Computed values

| crystal | space group | system | method | result | expt. |
|---|---|---|---|---|---|
| cubic CuNi2Sn | F-43m | - | PET-OMat-S (machine-learned potential) | minimum optical phonon frequency ω_min at the Γ point (imaginary modes negative) 152.2 cm^-1 | - |
| B31 nickel monosilicide | - | - | DFT-PBE | ΔE_f -0.50 eV per atom | formation enthalpy -20.6 kcal/mol, or -0.447 eV/atom (298 K) |
| cubic NiTi2 | Fm-3m | - | SevenNet-0 (machine-learned potential) | average volume per atom 16.7 Å³ per atom | NiTi2 (Fd-3m): volume 15.11 Å³/atom (diffraction) |
| hexagonal NbS2Te2W | P-6m2 | strained +1.5% in shear between [11-20] and [0001] | LAK | DOS within ~0.2 eV of E_F 0.784 states/eV per atom | - |
| wurtzite gallium phosphide | P6_3mc | - | GFN1-xTB (tight binding) | average volume per atom 22.5 Å³ per atom | GaP (F-43m): volume 20.24 Å³/atom (diffraction) |
| monoclinic Al2As2In2PSb | Pm | under biaxial strain of +1% in the (100) plane | DFT-PBE | longest P–neighbour distance in the first coordination sphere 2.643 Å; lattice strain perpendicular to the (100) planes -1.006 % | - |
| Zn2TiGeO6 | R3 | on the lattice of Zn2SnGeO6 | DFT-PBE | calculated bandgap 2.53 eV | - |
| CuAl | P3m1 | - | DFT-PBE | density 5.426 g cm⁻³; average distance from each atom to its closest neighbor 2.580 Å; a-axis length 2.784 Å; c-axis length 16.51 Å; Cu-site bond length averaged over the 12 nearest neighbours 2.684 Å | CuAl (η, C2/m): density 5.31 g/cm³ |